Calculated properties

When TaMo [P4/nmm] (2 + 2 superlattice) is calculated with DFT-PBEsol, the theoretical band gap is 0.00 eV.

Experiment gives unstrained Sn (α, Fd-3m) a band gap of 0.0 eV (300 K). When α-Sn (+2% uniaxial deformation along [111], cell otherwise fixed) is calculated with revPBE+SOC, the theoretical band gap is 0.00 eV.

Experiment gives BaS3 (P-421m) a band gap of 2.51 eV (nanostructure, diffuse reflectance). When BaS₃ [P4̄2₁m] (biaxially strained by -3% in the (110) plane) is calculated with DFT-PBE, the theoretical band gap is 1.24 eV.

In the lab, ZnSe (F-43m) at ambient pressure shows a band gap of 2.7 eV (bulk). When cubic ZnSe (pressure: 3 GPa) is calculated with mBJ, the theoretical band gap is 3.02 eV.

We ran DFT (r2SCAN) on IrRh3 [Pm-3m] and found that its theoretical band gap is 0.00 eV.

In the lab, ZnO (F-43m) shows a band gap of 3.27 eV (zinc blende). We ran HSE06@PBE on ZnO [F-43m] and found that its theoretical band gap is 2.45 eV.

When unstrained SrCl2 (Fm-3m) is measured, the band gap is 7.5 eV (Cl K and L2). We ran GW (G0W0 from PBE) on fluorite-type SrCl2 [Fm-3m] (+0.5% biaxial strain in the (110) plane) and found that its theoretical band gap is 7.72 eV.

In experiments on AlP (F-43m), the band gap is 2.41 eV (zincblende, 300 K, indirect). We ran HSE06@PBE on zinc-blende AlP [F4̄3m] and found that its theoretical band gap is 2.30 eV.

Experimentally, unstrained OsB2 (Pmmn) has a band gap of 0 eV (a metal, no gap). When orthorhombic OsB₂ (biaxially strained by -1.2% in the (010) plane) is calculated with DFT-PBEsol, the theoretical band gap is 0.00 eV.

When Cd0.5Zn0.5S0.5Se0.5 (wurtzite, P63mc) is measured, the band gap is 2.43 eV (film, 300 K, optical transmission). We ran DFT-PBE on CdZnSSe [R3m] and found that its theoretical band gap is 0.58 eV.

When unstrained NaNO2 (Imm2) is measured, the optical gap is 3.22 eV (77 K, optical absorption onset). When NaNO2 [Imm2] (+1% biaxial strain in the (010) plane, other dimensions held) is calculated with HSE06@PBE, the theoretical band gap is 4.35 eV.

We ran SCAN on ScCuSn [F4̄3m] and found that its theoretical band gap is 0.00 eV.

Measurements on unstrained LaS (Fm-3m) find a band gap of 0 eV (a metal, no gap). When rock-salt LaS [Fm3̄m] (biaxially strained by -2% in the (001) plane) is calculated with DFT-PBEsol, the theoretical band gap is 0.00 eV.

Experimentally, NaCl (Fm-3m) has a band gap of 8.7 eV (single crystal, direct). We ran hybrid DFT (HSE06) on rock-salt NaCl [Fm-3m] and found that its theoretical band gap is 6.57 eV.

In the lab, Tl3TaS4 (I-43m) shows a band gap of 2.7 eV (optical absorption edge). We ran DFT (r2SCAN) on Tl₃TaS₄ [I4̄3m] and found that its theoretical band gap is 2.87 eV.

When CaZn₅ [P6/mmm] is calculated with DFT-PBEsol, the theoretical band gap is 0.00 eV.